| compound | space group | case | functional | remark | result | expt. |
|---|---|---|---|---|---|---|
| Mo5Pt4 | I4/mmm | (110) surface, 11.8 Å film | r2SCAN+SOC | doubtful: it includes the strain energy of another functional's geometry | γ_surf 2.3 J/m2 | - |
| PuBi | Fm-3m | - | HISS | not the ground state | electronic DOS in a window of about ±0.2 eV centered on the Fermi energy 1.149 states/eV per atom; spin polarization ratio near the Fermi energy 77.54 %; maximum local spin moment 5.189 Bohr magnetons | ordered moment 0.5 μB (for Pu) |
| Fe₂CsS₃ | No. 12 | neutral S-site vacancy (6-fold site), periodic cell with 24 atoms | PBEsol | - | mean radial displacement of the defect's first coordination shell (positive outward) 0.160 Å; maximum host-atom displacement 0.208 Å | - |
| Zn₂HgS₃ | No. 25 | - | mBJ | - | calculated largest E_g near the Fermi energy 2.124 eV; calculated energy gap between occupied and unoccupied states 2.124 eV | - |
| CV₂ | No. 164 | Cd dopant on a vanadium site, 1/18 substitution | r2SCAN+SOC | doubtful: it includes the strain energy of another functional's geometry | ΔE_sub 3.7 eV | - |
| GaPd₂LaGe | No. 129 | neutral Pd-site vacancy (5-fold site), periodic cell with 30 atoms | HSE06 | - | electronic DOS in a window of about ±0.4 eV centered on the Fermi energy 0.546 states/eV per atom | - |
| RuTaBa₂O₆ | No. 123 | N dopant on an O site (next to 2 Ta), 1/24 substitution | optB86b-vdW | - | electronic DOS in a window of about ±0.4 eV centered on the Fermi energy 0.350 states/eV per atom; total spin moment per cell 0.001 Bohr magnetons; maximum local spin moment 0.000 Bohr magnetons | - |
| LaBS₃(100) surface | No. 11 | 10.0 Å thick film | HSE06 | - | CBM depth below vacuum 3.6 eV | - |
| ZrKF₅(001) surface | No. 71 | 4.6 Å thick film | HSE06 | - | CBM depth below vacuum 2.6 eV | - |
| Pd₇Pt₂(101̄0) surface | No. 189 | 19.7 Å thick film | PBEsol | - | work function Φ 5.5 eV | - |
| Sn₂CdPb₃Te₆ | No. 6 | neutral Sn-site vacancy (site 2 of 2), 24-atom host supercell, chemical potentials taken from the elemental phases | PBEsol | - | E_f 1.3 eV | - |
| MgZn2-type Ru₂Y | - | - | HSE06 | - | calculated E_gap 0.0 eV | band gap 0 eV (C14, a metal, no gap) |
| Al₅CuY₃ | - | (101̄0) thin film, approximately 12 Å thick, indexed in the ordered unit cell, with Lu on the outermost Y sites | PBEsol | - | average distance from each atom to its closest neighbor 2.725 Å; geometric thickness (center to center of the outermost atoms) 10.55 Å; nearest-neighbour distance from a substitution site to the rest of the slab 2.705 Å | - |
| TaTi3Ru4Ni4Pt4 | Immm | - | PBEsol | - | atomic volume 13 Å³/atom | - |
| PtNb₄Ta₅(110) surface | No. 123 | 9.3 Å thick film | r2SCAN+SOC | - | electronic DOS in a window of about ±0.2 eV centered on the Fermi energy 1.012 states/eV per atom | - |
| GaAl3N4 | P-1 | neutral N vacancy (site 2 of 5), 32-atom cell, from the pure elements | r2SCAN | - | E_f 6.2 eV | - |
| TiNaCs₂Br₆(110) surface | No. 225 | 11.5 Å thick film | HSE06 | - | calculated E_gap 2.3 eV | - |
| Cd2OSe | Pnma | (100) surface, 12.0 Å film | r2SCAN+D4 | - | E_vac − E_VBM 5.1 eV | - |
| Ni₅PdCo₂(112̄0) surface | No. 160 | 5.0 Å thick film | PBEsol | - | net spin moment 0.9 Bohr magnetons per atom | - |
| La3YTe4O4 | C2 | - | SCAN+rVV10 | doubtful: it includes the strain energy of another functional's geometry | formation energy from the elements -2.6 eV per atom | - |
| Ir₃Ru₃W₂ | No. 187 | Hf dopant on a W site (site 1 of 2), 1/6 substitution | HSE06 | - | ΔE_sub -0.8 eV | - |
| Ir₂WNb | No. 47 | - | PBEsol | - | electronic DOS in a window of about ±0.4 eV centered on the Fermi energy 0.704 states/eV per atom | - |
| Sc6IrAs2 | P-62m | - | LDA | doubtful: it includes the strain energy of another functional's geometry | formation energy from the elements -1.0 eV per atom | - |
| Mo₄STe₇ | No. 1 | - | HSE06 | - | calculated largest E_g near the Fermi energy 0.962 eV; calculated energy gap between occupied and unoccupied states 0.962 eV | - |
| Al₂In₂PAs₃ | No. 38 | - | LDA | - | calculated largest E_g near the Fermi energy 0.681 eV; calculated energy gap between occupied and unoccupied states 0.681 eV | - |
| AuMg₂Ba(112̄0) surface | No. 160 | 9.6 Å thick film | AM05 | doubtful: it includes the strain energy of another functional's geometry | γ_surf 0.8 J/m2 | - |
| KB₂SbO₆ | No. 148 | neutral Li interstitial, periodic cell with 40 atoms | r2SCAN | - | total spin moment per cell 1 Bohr magnetons; maximum local spin moment 0.198 Bohr magnetons | - |
| YIr4Ga6 | I-42m | (001) surface, 9.2 Å film | HSE06 | - | calculated E_gap 0.0 eV | - |
| Rh₅Y₂P₂ | No. 123 | Se dopant on a P site, 1/8 substitution | MACE-MPA-0 (machine-learned potential) | - | ΔE_sub 1.3 eV | - |
| SnPd₆Mg₅(001) surface | No. 10 | 19.9 Å thick film | r2SCAN | - | work function Φ 4.2 eV | - |
| BiRuSc₂(110) surface | No. 123 | 9.2 Å thick film | r2SCAN+SOC | - | calculated E_gap 0.0 eV | - |
| TaTi₂B₆ | No. 162 | neutral B-site vacancy, periodic cell with 27 atoms | LDA | - | electronic DOS in a window of about ±0.4 eV centered on the Fermi energy 0.165 states/eV per atom | - |